La4RuPd3 in Pmm2
functional: r2SCAN
atomic volume: 25.0 Å^3/atom

Sc2Mg3Ag4 in P-3m1
functional: r2SCAN
atomic volume: 19.3 Å^3/atom

K3SbSe3 in P213
functional: r2SCAN+rVV10
atomic volume: 32.7 Å^3/atom
experiment: volume = 33.51 Å³/atom (diffraction)

Rb2CdUTe4 in P2/m
functional: r2SCAN+rVV10
atomic volume: 36.7 Å^3/atom

Np2NCl3 in C2/m
functional: r2SCAN+U
atomic volume: 25.2 Å^3/atom

Sr2Rh4Sb3 in Cmce
functional: r2SCAN
atomic volume: 20.7 Å^3/atom

YAgSi in P-62m
functional: r2SCAN
atomic volume: 20.0 Å^3/atom

Ti3N2 in P-3m1
functional: r2SCAN
atomic volume: 11.3 Å^3/atom